First-principles data

With DFT (PBE), we obtain for AgGaSeS [I212121, orthorhombic] a volume of 24.0 Å³ per atom. With DFT-LDA, we obtain for ordered In0.5Ga0.5Se [R3m, rhombohedral] (+2.4% [11-20] uniaxial strain) a volume of 26.0 Å³ per atom. With r2SCAN meta-GGA, we obtain for zeta′-Au5Sn (+0.8% (10-10) biaxial strain) a volume of 18.5 Å³ per atom. When unstrained Au5Sn (R32) is measured, the volume is 17.88 Å³/atom (diffraction). Calculations on TiWO5 [Pmn21, orthorhombic] with DFT (PBEsol) yield a volume of 13.1 Å³ per atom. With r2SCAN meta-GGA, we obtain for nickeline (NiAs) [P63/mmc, hexagonal] (starting from the P63/mmc structure) (remark: doubtful: it includes the strain energy of another functional's geometry) a formation energy of -0.31 eV per atom. In the lab, NiAs (P63/mmc) shows a formation enthalpy of -72 kJ/mol (hexagonal, 298 K). Calculations on FeAu3 [Pm-3m] with WC (remark: not the ground state) yield a magnetic moment of 0.78 μB per atom. In the lab, FeAu3 (alloy, Fm-3m) shows a saturation moment per atom of 0.725 μB. Calculations on Pb6SeS2Te3 [P31m] with DFT (PBE) yield a volume of 40.1 Å³ per atom. Calculations on CHfSiO6 [P1] (+1% biaxial strain in the (100) plane) with DFT (PBE) yield an electron effective mass of 1.89 electron masses. With r2SCANh, we obtain for Sr4Sb2O [I4/mmm] (on the lattice of Sr4As2O) a calculated smallest direct gap of 1.795 eV. With GFN1-xTB (tight binding), we obtain for wurtzite GaP [P63mc] an energy relative to the zinc blende structure of 6.80 meV/atom. With revPBE+D3(BJ), we obtain for Li4PCl [R-3m, rhombohedral] (+1% (0001) biaxial strain) an electron effective mass of 0.37 electron masses. Calculations on Sr2RuZrO6 [I4/m, tetragonal] with DFT (PBEsol) yield a volume of 12.8 Å³ per atom. With DFT (PBE), we obtain for TaNb2C3 [P3m1, trigonal] (fixed TaNb2N3 cell) (remark: doubtful: the average over energy may be far from the value at the Fermi level itself, and can even change the other way) a density of states within about 0.4 eV of the Fermi level of 0.620 states/eV per atom. With DFT (PBE), we obtain for α-GaN (-1% (0001) biaxial strain) a calculated band gap of 1.76 eV. Experiment gives unstrained GaN (hexagonal, P63mc) a band gap of 3.4 eV. With DFT (PBE), we obtain for LaLuAl2O6 [Pmma, orthorhombic] (Pmma atomic arrangement with 67% mixed pairs) a formation energy of -3.29 eV per atom. Calculations on ordered Cs0.5Rb0.5SrCl3 [Amm2, orthorhombic] (+1% (001) biaxial strain) with PET-OMAD-S+D3(BJ) (machine-learned potential) yield a volume of 30.4 Å³ per atom.